Calculated properties

| crystal | symmetry | case | theory | remark | result | measured |
|---|---|---|---|---|---|---|
| MnAg2I4 | I-42m | - | r2SCAN+U | - | density 4.87 g/cm³; energy above competing phases 14 meV/atom | - |
| Cd4Pt2Ba | P42/mnm | - | GGA-PBE | - | magnetic moment 0.00 μB per atom | - |
| Ga6Fe6Hf | C2/m | double counting: fixed, kelvin: 600 | PBEsol+DMFT at 600 K with a fixed double counting | - | magnetic ions' share of the states at the poorer edge of the gap by DMFT, taken as 0 if there is no gap or a wide band sets it 0.0 % | - |
| ScMn6Sn6 | P6/mmm | - | r2SCAN meta-GGA | - | formation energy -0.15 eV per atom | - |
| Heusler SnPd2Gd | - | - | r2SCAN meta-GGA | - | volume 19.6 Å³ per atom | - |
| Heusler AlHfCu2 | - | - | GGA-PBE | - | volume 15.0 Å³ per atom | - |
| Fe4Cs7Te8 | R3m | - | r2SCAN+rVV10 | the magnetic order is undecided | magnetic moment 0.37 μB per atom | - |
| Zn2In2S5 | R3m | - | r2SCAN+rVV10 | - | computed band gap 0.31 eV | band gap = 2.65 eV (IIIa, 77 K, direct, E perpendicular to c, reflection) |
| ZnAgBaP2 | I-4m2 | - | r2SCAN meta-GGA | - | formation energy -0.58 eV per atom | - |
| SnPbPd | F-43m | - | r2SCAN meta-GGA | - | shear modulus 17 GPa; Young's modulus 47 GPa | - |
| SnPd2Li4Si | P-4m2 | - | r2SCAN meta-GGA | - | formation energy -0.56 eV per atom | - |
| Mn5MgAs4 | P-3m1 | - | r2SCAN meta-GGA | - | largest atomic moment 4.33 μB; magnetisation 0.00 T; lead of parallel spins over the best other order -338 meV per magnetic atom | - |
| Al2VO8As | C2 | - | r2SCAN+U | - | magnetic moment 0.00 μB per atom | - |
| Li4PbO4 | P-43m | - | HSE06 hybrid DFT | - | computed least direct gap 3.18 eV; density 5.20 g/cm³; energy above competing phases 43 meV/atom | Li4PbO4 (orthorhombic, Cmcm): density = 4.98 g/cm³ |
| BiPaTh | I4/mmm | - | r2SCAN+rVV10 | - | volume 29.5 Å³ per atom | - |
| V2Mg3O5 | C2/m | - | r2SCAN meta-GGA | - | lead of parallel spins over the best other order -300 meV per magnetic atom | - |
| SrSnS3 | Pnma | - | r2SCAN meta-GGA | - | density 4.37 g/cm³; energy above competing phases 4 meV/atom; cohesive energy 4.08 eV/atom | - |
| Fe2CuTlS4 | Fmm2 | transition: Néel | r2SCAN+rVV10 fit to orders, Monte Carlo | - | Néel temperature by the fit to orders 800 K | - |
| Re4WTa3 | Im-3m | - | GGA-PBE | - | density 18.85 g/cm³; energy above competing phases 18 meV/atom; cohesive energy 8.31 eV/atom; states at Fermi level 0.42 per eV per atom | - |
| UO3 | P4/mbm | - | r2SCAN meta-GGA | - | computed band gap 2.08 eV | UO3 (Pm-3m): band gap = 2.17 eV (experimental value quoted from Idriss) |
| NiCo2O2F4 | P42/mnm | - | r2SCAN+U | - | computed least direct gap 1.09 eV | - |
| Ba3La2Al2O11 | I4mm | - | HSE06 hybrid DFT | - | computed least direct gap 2.91 eV | - |
| NiMoO3 | R3c | - | r2SCAN+U | - | density 6.25 g/cm³; energy above competing phases 80 meV/atom | - |
| Cr4Ge2O9 | C2/m | - | r2SCAN+U | - | computed least direct gap 2.95 eV | - |